Crystal, Symmetry, Functional, Remark, Net magnetic moment [μB per atom], experiment
tohdite (Al5O7(OH)), -, HSE06 hybrid DFT, -, 0.00, -
Ti5Se4, #87, r2SCAN meta-GGA, the magnetic order is undecided, 0.00, -
PbPt7(SO4)8, #2, HSE06 hybrid DFT, -, 0.00, -
V4W3Al, #47, r2SCAN meta-GGA, the magnetic order is undecided, 0.00, -
L21 Fe2MnGe, -, r2SCAN meta-GGA, -, 0.00, "Fe2MnGe (alloy, P63/mmc): saturation moment per atom = 1.275 μB (10 K, SQUID magnetometry up to 5 T)"
Li2HgSnSe4, Pc, r²SCAN+rVV10, -, 0.00, -
YPdTl, #189, r2SCAN meta-GGA, -, 0.00, -
LaCu3Ge, Cmcm, r²SCAN+rVV10, -, 0.00, -
ordered Mg0.5Zn0.5O, #156, HSE06 hybrid DFT, -, 0.00, -
phosphorus heptasulfide, #14, r²SCAN+rVV10, -, 0.00, -
La7Ti8VSb8O48, #149, r²SCANh, the magnetic order is undecided, 0.03, -
In2Te5(II), C2/c, r²SCAN+rVV10, -, 0.00, -